With SevenNet-l3i5 (machine-learned potential), we obtain for MgGeO3 in R32 (-1.2% biaxial strain in the (0001) plane) a volume per atom of 9.9 Å³ per atom. In the lab, unstrained MgGeO3 (C2/c) shows a volume of 10.88 Å³/atom (293 K, diffraction).
Calculations on kochkarite (PbBi4Te7) (+0.75% (0001) biaxial strain) with optB86b-vdW yield a computed minimum direct energy gap of 0.286 eV. Experiment gives unstrained PbBi4Te7 (P-3m1) a band gap of 0.2 eV.
With DFT (PBEsol), we obtain for orthorhombic Ba1 O3 Ti1 in C2221 (+0.8% (001) biaxial strain) a volume per atom of 13.2 Å³ per atom. In the lab, unstrained Ba1 O3 Ti1 (R3m) shows a volume of 12.83 Å³/atom (diffraction).
Calculations on trigonal Al1 Cs1 Mo2 O8 in P-3m1 with DFT (PBE) (remark: doubtful: it includes the strain energy of another functional's geometry) yield a heat of formation of -2.29 eV/atom.
Calculations on trigonal B1 Ga1 Sb2 in P3m1 with DFT (r2SCAN) yield a N(E) within ~0.2 eV of E_F of 0.055 states/eV per atom.
With DFT (LDA), we obtain for Co in Fm-3m an electronic density of states at the Fermi level N(E_F) of 1.176 states/eV per atom, a mean carrier speed at the Fermi energy of 3.712 10⁵ m/s, a degree of spin polarisation around E_F of -72.82 %, a Hill-averaged shear modulus G_H of 125.7 GPa, a polycrystalline Young's modulus (Hill) of 324.9 GPa and a C11 of 357.7 GPa. As measured, it has a Young's modulus of 199.7 GPa (β (fcc), 298 K) and a C11 of 225 GPa (298 K). As measured, Co (P63/mmc) has a shear modulus of 77.47 GPa (averaged experimental value referred to 0 K).
With DFT (PBE), we obtain for Y2OTe2 in P-6m2 (-1% uniaxial strain along [0001]) a volume per atom of 27.8 Å³ per atom.
Calculations on HfCo2 in Fd-3m with DFT (PBEsol) yield an a of 6.770 Å, a calculated density of 12.69 g/cm^3 and a mean nearest-neighbour distance of 2.531 Å. Experiment gives HfCo2 (Fd-3m) a = 6.898 Å (diffraction).
With DFT (r2SCAN), we obtain for orthorhombic Si4 Ta5 Ti1 Zr2 in Cmm2 (-1% strain applied along the [010] axis) an a of 5.121 Å, a unit-cell parameter b of 8.864 Å, a lattice constant c of 8.772 Å, a calculated density of 10.40 g/cm^3, a mean nearest-neighbour distance of 2.629 Å and a minimum first-shell distance around Si of 2.561 Å.
With DFT (PBE), we obtain for rhombohedral C6 Si5 Sn1 in R3 (-0.75% strain applied along the [1-100] axis) an average lateral strain of 0.116 %.
With GW (G0W0@PBE), we obtain for rock salt PbS (under 2 GPa pressure) a computed minimum direct energy gap of 0.615 eV. Experimentally, PbS (rocksalt, Fm-3m) at ambient pressure has a smallest direct gap of 0.41 eV (300 K).
Calculations on anatase TiO2 in I41/amd (-2.4% strain applied along the [001] axis) with Buckingham (force field) yield an energy relative to the unstrained structure of 3.534 meV atom⁻¹ and a uniaxial tensile stress (negative in compression) of -4.191 GPa.
With revPBE+D3, we obtain for Bi2Sb2S3Se3 in R3m (+1.5% uniaxial strain along [1-100]) a computed electronic band gap of 0.28 eV.
With revPBE, we obtain for In1 P1 (remark: without LO-TO splitting) a maximum zone-center phonon frequency (no LO-TO splitting) of 284 1/cm. When In1 P1 (F-43m) is measured, the highest zone-centre phonon is 302 cm⁻¹ (zinc blende, confocal micro-Raman).
With SevenNet-0 (machine-learned potential), we obtain for orthorhombic Ba2 O6 Ru1 Ti1 in Pmm2 (+2.25% shear, axes [010] and [100]) an energy relative to the unstrained structure of 1.761 meV atom⁻¹ and a τ_shear of 1.895 GPa.
With DFT (PBEsol), we obtain for orthorhombic Ca2 Ga1 In1 in Amm2 a heat of formation of -0.47 eV/atom.
With PET-MAD-S 1.6 (machine-learned potential), we obtain for trigonal Al1 As1 Ga1 Sb1 in P3m1 (biaxially strained by -1.5% in the (0001) plane, cell otherwise fixed) a frequency of the lowest Γ-point optical mode (negative values denote imaginary frequencies) of 56.35 1/cm.
With DFT (r2SCAN), we obtain for 4H diamond (C) in P63/mmc a θ_D from elastic constants of 2279 K. As measured, C (diamond, Fd-3m) has a Debye temperature of 1840 K (measured at about half the Debye temperature).
Calculations on monoclinic B2 Hf1 Ti1 in P21/m (-0.5% (001) biaxial strain) with DFT (LDA) yield a computed electronic band gap of 0.00 eV.
Calculations on cubic SrTiO3 in Pm-3m (at 3 GPa) with PET-OMat-S (machine-learned potential) yield a volume per atom of 12.1 Å³ per atom. Experiment gives SrTiO3 (Pm-3m) at ambient pressure a volume of 11.85 Å³/atom (diffraction).
With DFT (LDA), we obtain for monoclinic Ge1 Se4 W1 in P2/m a volume per atom of 21.6 Å³ per atom.
With rev-vdW-DF2, we obtain for W3ReSe6Te2 in Pmm2 a N(E) within ~0.4 eV of E_F of 0.230 states/eV per atom.
Calculations on monoclinic Hf2 O8 Ti1 Zr1 in P2/m (+0.5% strain applied along the [001] axis) with SevenNet-0+D3(BJ) (machine-learned potential) yield an energy relative to the unstrained structure of 0.104 meV atom⁻¹ and a uniaxial tensile stress (negative in compression) of 0.560 GPa.
Calculations on orthorhombic Ca3 Cr1 Ir2 O9 in Cmcm with DFT (r2SCAN) yield a largest local magnetic moment (spin contribution) of 2.640 Bohr magnetons.